Task: estimate the r2SCAN meta-GGA result for As substituting for N (AsN) in pyrite-type GeN2 (1 of 16 replaced).
Answer: theoretical widest gap near the Fermi level 1.655 eV and theoretical gap between filled and empty levels 1.655 eV

Task: estimate the r2SCANh result for tetragonal magnesium copper fluoride (MgCu2F8) (I422, tetragonal).
Answer: theoretical widest gap near the Fermi level 2.857 eV and theoretical gap between filled and empty levels 2.857 eV

Q: What does mBEEF give for N substituting for C (NC) in rhombohedral Y2CI2 (R-3m, rhombohedral) (1 of 7 replaced)?
A: The theoretical widest gap near the Fermi level is 0.997 eV and the theoretical gap between filled and empty levels is 0.000 eV.

Task: estimate the HSE06 hybrid DFT result for InPb2I5 (Fmmm).
Answer: theoretical widest gap near the Fermi level 2.467 eV and theoretical gap between filled and empty levels 2.467 eV

Q: What does HSE06 hybrid DFT give for Si substituting for N in CaMg2N2 (P-3m1) (1 in 12)?
A: The theoretical widest gap near the Fermi level is 1.317 eV, the theoretical gap between filled and empty levels is 0.000 eV, the net spin moment of the cell is 1 μB and the largest spin moment on one atom is 0.214 μB.
As measured, undoped CaMg2N2 (trigonal P-3m1) has a band gap of 3.2 eV (powder, 300 K, diffuse reflectance).

Task: estimate the DSH result for a neutral I vacancy defect (VI) in hexagonal ordered Mg0.5Hg0.5I (P63/mmc, hexagonal) (32-atom supercell) (remark: doubtful: the run may have ended in a false, metastable or unconverged electronic or spin state).
Answer: theoretical widest gap near the Fermi level 1.527 eV, theoretical gap between filled and empty levels 0.000 eV, net spin moment of the cell 0.500 μB and largest spin moment on one atom 0.019 μB

Task: estimate the HISS result for monoclinic ordered Hg0.4Zn0.6Se (Cm, monoclinic).
Answer: theoretical widest gap near the Fermi level 1.092 eV and theoretical gap between filled and empty levels 1.092 eV

Task: estimate the HSE06 hybrid DFT result for calcite-type FeBO3 (R-3c).
Answer: theoretical widest gap near the Fermi level 3.535 eV, theoretical gap between filled and empty levels 3.535 eV and largest spin moment on one atom 4.250 μB
In experiments on FeBO3 (R-3c), the ordered moment is 4.7 μB (for Fe, at 77 K).

Q: What does PBE0-1/3 give for a neutral Te-on-Pb antisite (next to 3 S, 1 Se and 2 Te) in Pb4S2SeTe (C2) (32-atom cell)?
A: The theoretical widest gap near the Fermi level is 1.702 eV and the theoretical gap between filled and empty levels is 1.702 eV.

Task: estimate the r2SCAN meta-GGA result for Li substituting for Na (LiNa) in monoclinic potassium sodium ruthenium oxide (KNaRu2O6) (C2/c, monoclinic) (Li doping level: 16.7%) (remark: not the ground state).
Answer: theoretical widest gap near the Fermi level 0.865 eV and theoretical gap between filled and empty levels 0.865 eV

Q: What does HSE06 hybrid DFT give for a neutral Al vacancy defect (VAl) (site 2 of 2) in monoclinic barium aluminum oxide (BaAl4O7) (C2/c, monoclinic) (48-atom supercell)?
A: The theoretical widest gap near the Fermi level is 3.079 eV, the theoretical gap between filled and empty levels is 1.910 eV, the net spin moment of the cell is 3 μB and the largest spin moment on one atom is 0.774 μB.

Q: What does M06-SX give for Sn3Ge5Se2Te6 (Cm)?
A: The theoretical widest gap near the Fermi level is 0.542 eV and the theoretical gap between filled and empty levels is 0.542 eV.

Task: estimate the HSE06 hybrid DFT result for Sn substituting for Si (SnSi) in tetragonal MgCu2SiSe4 (I-42m, tetragonal) (1 of 4 replaced).
Answer: theoretical widest gap near the Fermi level 1.614 eV and theoretical gap between filled and empty levels 1.614 eV

Task: estimate the M05 result for W substituting for Mg (WMg) in antifluorite magnesium methanide (1 of 32 replaced) (remark: doubtful: the moment doesn't fit the electron count, so bands are partly filled on this k-mesh).
Answer: theoretical widest gap near the Fermi level 1.024 eV, theoretical gap between filled and empty levels 0.000 eV, net spin moment of the cell 3.25 μB and largest spin moment on one atom 1.258 μB

Q: What does HSE06 hybrid DFT give for Al2SnTe (I-42d)?
A: The theoretical widest gap near the Fermi level is 1.648 eV and the theoretical gap between filled and empty levels is 1.648 eV.

Q: What does HSE06 hybrid DFT give for Al6P2As3Sb (Pm)?
A: The theoretical widest gap near the Fermi level is 1.299 eV and the theoretical gap between filled and empty levels is 1.299 eV.

Q: What does HSE03 give for O substituting for N (ON) in rhombohedral P4N3Cl11 (R3, rhombohedral) (1 of 6 replaced)?
A: The theoretical widest gap near the Fermi level is 1.781 eV, the theoretical gap between filled and empty levels is 1.781 eV, the net spin moment of the cell is 1 μB and the largest spin moment on one atom is 0.218 μB.

Task: estimate the HSE06 hybrid DFT result for C substituting for Si in Ge5Si (R32) (1 in 8).
Answer: theoretical widest gap near the Fermi level 0.480 eV and theoretical gap between filled and empty levels 0.480 eV

Task: estimate the DFT (PBEsol) result for As substituting for Te (AsTe) (2-fold site) in a sheet of germanium(II) telluride (1 of 16 replaced).
Answer: theoretical widest gap near the Fermi level 0.878 eV and theoretical gap between filled and empty levels 0.000 eV

Q: What does HSE06 hybrid DFT give for Ga substituting for C in NiC4N6 (P42/mnm) (1 in 16)?
A: The theoretical widest gap near the Fermi level is 2.560 eV, the theoretical gap between filled and empty levels is 2.560 eV, the net spin moment of the cell is 7 μB and the largest spin moment on one atom is 1.756 μB.

Q: What does HSE06 hybrid DFT give for a neutral K vacancy defect (VK) (site 1 of 2) in monoclinic potassium tantalum niobium oxide (K2TaNbO6) (Cm, monoclinic) (30-atom supercell) (remark: doubtful: the k-mesh, or the interpolation on it, may be too coarse)?
A: The theoretical widest gap near the Fermi level is 3.186 eV.
Experimentally, undoped KTa0.5Nb0.5O3 (alloy) has a band gap of 3.6 eV.

Q: What does HSE06 hybrid DFT give for Ge substituting for Ga (GeGa) (next to 1 Ga, 1 S and 2 Te) in a sheet of ordered GaTe0.5S0.5 (1 of 16 replaced)?
A: The theoretical widest gap near the Fermi level is 1.956 eV and the theoretical gap between filled and empty levels is 0.000 eV.

Q: What does HSE06 hybrid DFT give for Se substituting for Te (SeTe) (next to 1 Ag and 2 In) in tetragonal silver indium telluride (AgIn5Te8) (P-42m, tetragonal) (1 of 16 replaced)?
A: The theoretical widest gap near the Fermi level is 1.036 eV and the theoretical gap between filled and empty levels is 1.036 eV.
In the lab, undoped AgIn5Te8 (P-42m) shows a band gap of 1.11 eV (optical).

Task: estimate the HSE06 hybrid DFT result for Fe substituting for Cu (FeCu) in chalcopyrite copper gallium ditelluride (1 of 8 replaced).
Answer: theoretical widest gap near the Fermi level 1.116 eV, theoretical gap between filled and empty levels 1.116 eV, net spin moment of the cell 3 μB and largest spin moment on one atom 2.902 μB
As measured, undoped CuGaTe2 (chalcopyrite, I-42d) has a band gap of 1.23 eV.